First-principles data

* W₃MoS₂Se₆ in Pm, +3% uniaxial deformation along [010]: GFN1-xTB (tight binding) calculated band gap 1.20 eV
* TaNb₂N₃ in P2₁/m, -1% uniaxial deformation along [001]: PET-OMat-S (machine-learned potential) volume 10.9 Å³ per atom
* MgP₂SnS₆, sheet, strained +1.6% along both in-plane axes: DFT-LDA electron affinity 4.12 eV
* In₂GaP₃ in P3m1: HSE06@PBE calculated band gap 1.07 eV
* Ti₃W₃Ir₂ in Pmm2, -2.4% biaxial strain parallel to (001): MACE-MPA-0 (machine-learned potential) energy relative to the unstrained cell 29.17 meV/atom, mean in-plane stress, positive in tension -13.53 GPa
* C14 ZrOs₂, (0001) biaxial strain, ε∥ = +2.4%, ε⊥ = 0: r²SCAN calculated band gap 0.00 eV [expt.: unstrained ZrOs2 (P63/mmc): band gap 0 eV (a metal, no gap)]
* Ga4SeS3 in Pm: GGA-PBEsol lowest optical phonon at the zone centre (negative if imaginary) 61.28 cm⁻¹
* Cs₂SnBrClI₄ in I4mm, +3% biaxial strain parallel to (001): DFT-LDA volume 36.4 Å³ per atom
* SnGe₂Se₃ in C2/m, under 3 GPa: PET-OMat-S (machine-learned potential) volume 23.2 Å³ per atom
* Ni₄Zn in R3̄m, -1.6% uniaxial deformation along [0001]: GGA-PBE mean transverse strain 0.446 %
* chalcopyrite-type zinc germanium phosphide, +1% uniaxial deformation along [001]: GGA-PBEsol lattice constant a 5.409 Å, lattice constant c 10.82 Å, density 4.197 g/cm³, mean distance to the nearest neighbour 2.339 Å, shortest distance from Ge to its first shell of neighbours 2.336 Å, longest distance from Ge to its first shell of neighbours 2.336 Å [expt.: unstrained ZnGeP2 (chalcopyrite, I-42d): a = 5.465, c = 10.708 Å (single crystal), density 4.04 g/cm³ (298 K)]
* AlTaO4 in Cmc21: r²SCAN volume 11.9 Å³ per atom [expt.: AlTaO4 (C2/m): volume 11.73 Å³/atom (diffraction)]
* CdB₄Ge in Pmmm: r²SCAN density of states within about 0.2 eV of the Fermi level 0.211 states/eV per atom
* GaBNAs in P3m1: rev-vdW-DF2 density of states within about 0.2 eV of the Fermi level 0.234 states/eV per atom, mean Fermi velocity 9.654 10⁵ m/s
* L12 PdCu₃ in Pm3̄m, +2% biaxial strain parallel to (111): r²SCAN density of states within about 0.2 eV of the Fermi level 0.333 states/eV per atom, mean Fermi velocity 7.136 10⁵ m/s, energy relative to the unstrained cell 8.818 meV/atom, mean in-plane stress, positive in tension 5.216 GPa
* Hf2ZrWC4 in C2/m, -0.5% biaxial strain in the (100) plane: r²SCAN longest distance from Zr to its first shell of neighbours 2.300 Å, strain normal to the (100) plane 0.301 %
* C₃Si in P4̄m2: GGA-PBEsol (remark: without LO-TO splitting) top optical phonon 1055 cm⁻¹
* Sr₂HfMnO₆ in P4/mmm, +2.4% biaxial strain parallel to (001): RPBE (remark: not the ground state) calculated band gap 0.00 eV
* Ag3Bi2SbS6 in P-3m1, at 1.5 GPa: RPBE+D3 volume 21.7 Å³ per atom
* InGaO₃ in I4/mcm, under 5 GPa: GGA-PBEsol volume 10.5 Å³ per atom [expt.: InGaO3 (P63/mmc) at ambient pressure: volume 11.42 Å³/atom (diffraction)]
* SrFeOTe in Cmcm: r²SCAN (remark: doubtful: it includes the strain energy of another functional's geometry) energy of formation -1.34 eV per atom
* Cs₂VPbCl₆ in Fm3̄m, in the Cs₂VPbBr₆ lattice: PET-OMat-S (machine-learned potential) shear modulus (Hill average) 6.92 GPa, Young's modulus (Hill average) 17.49 GPa, elastic constant C11 25.05 GPa, elastic constant C12 5.97 GPa, elastic constant C44 5.57 GPa
* Ta5TiC6 in C2/m, +2.4% biaxial strain in the (001) plane: DFT-LDA density of states within about 0.4 eV of the Fermi level 0.317 states/eV per atom
* CuScZr2 in Pmm2, at 6 GPa: GGA-PBE density of states within about 0.2 eV of the Fermi level 1.302 states/eV per atom
* aluminum antimonide, in the GaSb lattice: GGA-PBEsol bulk modulus 58 GPa [expt.: unstrained AlSb (4-coordinated, F-43m): bulk modulus 57.3 GPa]
* Hf₃ZrS₈ in Amm2: GGA-PBEsol mean electron mass 0.47 electron masses
* IrMn in P4/mmm: GGA-PBEsol calculated band gap 0.00 eV
* Sn₂Si₅C₂Ge₅ in R3m, [0001] axis strained by +2%, remaining dimensions unchanged: GGA-PBE mean distance to the nearest neighbour 2.293 Å, shortest distance from Si to its first shell of neighbours 1.926 Å, longest distance from Si to its first shell of neighbours 2.457 Å
* Mg2ScNbO6 in P4/mmm: r2SCAN+rVV10 calculated band gap 1.67 eV
* Sm3FeGaS7 in P63: GGA-PBE energy of formation -1.77 eV per atom
* PdCu5Sn6 in P-3m1: r²SCAN energy of formation -0.08 eV per atom
* body-centered cubic vanadium, under 2.5 GPa: GGA-PBEsol density of states within about 0.2 eV of the Fermi level 1.690 states/eV per atom, mean Fermi velocity 4.149 10⁵ m/s, melting point 2262 K [expt.: V (bcc, Im-3m) at ambient pressure: melting point 1890 °C]